Crystal & Symmetry & Case & measured & Method & Remark & Result \\
\hline
monoclinic ordered Ge$_{0.25}$Si$_{0.75}$ & Cm, monoclinic & +2% uniaxial deformation along [001], cell otherwise fixed & - & GFN1-xTB (tight binding) & - & hole conductivity effective mass (directional harmonic mean) 0.404 m0; E$_{strain}$ 3.190 meV atom⁻¹; longitudinal stress in uniaxial tension (+) or compression (−) 2.075 GPa \\
rhombohedral Bi$_{2}$Sb$_{2}$S$_{3}$Se$_{3}$ & R3m, rhombohedral & +0.5% axial strain in the [1$\bar{1}$00] direction & - & r2SCAN+D3(BJ) & - & m$_{e}$* 0.21 m0 \\
hexagonal Y$_{3}$CF$_{5}$ & P$\bar{6}$2m, hexagonal & - & - & GGA-PBE & doubtful & hole conductivity effective mass (directional harmonic mean) 0.593 m0 \\
monoclinic PbWSe$_{4}$ & P2/m, monoclinic & - & - & rev-vdW-DF2 & - & average Pb-site bond length (6 nearest neighbors) 2.964 Å \\
trigonal ordered WSe$_{0.25}$Te$_{1.75}$ & P3m1, trigonal & (0001) in-plane biaxial strain of +2% & - & rev-vdW-DF2 & - & volume per atom 25.6 Å^3/atom \\
Mg2AuCu3 & R-3m & +1.5% biaxial strain in the (0001) plane & - & PBE+D3 & - & DOS within ~0.2 eV of E$_{F}$ 0.432 states/eV per atom \\
cubic ordered InAs$_{0.75}$P$_{0.25}$ & P$\bar{4}$3m, cubic & - & - & PET-OMat-S+D3(BJ) (machine-learned potential) & - & volume per atom 27.8 Å^3/atom \\
tetragonal CeRhIn$_{5}$ & P4/mmm, tetragonal & (001) in-plane biaxial strain of -2.4% & - & GGA-PBE & - & total magnetic moment per atom 0.12 μ_B/atom \\
CdZn4Se5 & I-4m2 & - & - & DFT-LDA & - & volume per atom 22.7 Å^3/atom \\
ScGa3N4 & Pm & - & - & PET-OMat-S (machine-learned potential) & - & volume per atom 12.5 Å^3/atom \\
tetragonal Na$_{4}$BaS$_{2}$Cl$_{2}$ & P4/mmm, tetragonal & - & - & PW91 & - & hole conductivity effective mass (directional harmonic mean) 1.374 m0 \\
WRe$_{2}$S$_{3}$Se$_{3}$ & - & 2D slab, -1% in-plane biaxial strain & - & GGA-PBEsol & doubtful & electron affinity χ 4.25 eV \\
orthorhombic Ga$_{3}$As$_{2}$Sb & Imm2, orthorhombic & (001) in-plane biaxial strain of +1.5% & - & GGA-PBEsol & - & E$_{strain}$ 3.186 meV atom⁻¹; mean in-plane stress σ$_{∥}$ (positive = tensile) 1.423 GPa \\
rhombohedral CdCl$_{2}$ & R$\bar{3}$m, rhombohedral & under +1.5% shear between [0001] and [1$\bar{1}$00] & - & PBE+D3(BJ) & - & lowest ω$_{opt}$(Γ) (< 0 if imaginary) 125.5 cm⁻¹ \\
orthorhombic Cr$_{2}$HfZrN$_{4}$ & Cmmm, orthorhombic & (001) in-plane biaxial strain of -1.5% & - & SCAN & - & total magnetic moment per atom 0.70 μ_B/atom \\
hexagonal Pd$_{8}$Pb$_{3}$Si & P$\bar{6}$m2, hexagonal & - & - & r²SCAN & - & formation enthalpy -0.27 eV atom⁻¹ \\
BN & Fm-3m & - & BN (hexagonal (layered), P63/mmc): smallest direct gap 6.42 eV (film, 300 K, photocurrent excitation spectroscopy) & GW (G0W0@PBE) & - & computed min. direct gap 6.706 eV \\
BaMn2As2 & I4/mmm & -0.5% biaxial strain in the (001) plane & - & CHGNet 0.3.0 (machine-learned potential) & - & E$_{strain}$ 0.134 meV atom⁻¹; mean in-plane stress σ$_{∥}$ (positive = tensile) -0.187 GPa \\
trigonal Al$_{3}$NPAs & P3m1, trigonal & - & - & SevenNet-l3i5 (machine-learned potential) & - & bulk modulus B 81 GPa \\
rock salt TlI & - & (001) in-plane biaxial strain of +0.5% & unstrained TlI (Cmcm): electronic permittivity 7.7 (square of refractive index, labelled sodium D line) & GGA-PBE & - & lowest ω$_{opt}$(Γ) (< 0 if imaginary) 38.73 cm⁻¹; ε$_{∞}$ (isotropic average) 5.452 \\
hexagonal MoN & P6$_{3}$/mmc, hexagonal & - & MoN (P63mc): volume 10.01 Å³/atom (diffraction) & SevenNet-0 (machine-learned potential) & - & volume per atom 10.2 Å^3/atom \\
cubic Be$_{9}$V$_{6}$Mn$_{6}$Cu$_{8}$ & Fm$\bar{3}$m, cubic & - & - & GGA-PBE & - & formation enthalpy 0.13 eV atom⁻¹ \\
tetragonal B$_{3}$P$_{2}$As & I$\bar{4}$m2, tetragonal & +1% uniaxial deformation along [100], cell otherwise fixed & - & GGA-PBEsol & - & m$_{e}$* 0.32 m0 \\
monoclinic Mg$_{6}$CdZnO$_{8}$ & P2/m, monoclinic & (010) in-plane biaxial strain of +1% & - & vdW-DF-C09 & - & volume per atom 10.2 Å^3/atom \\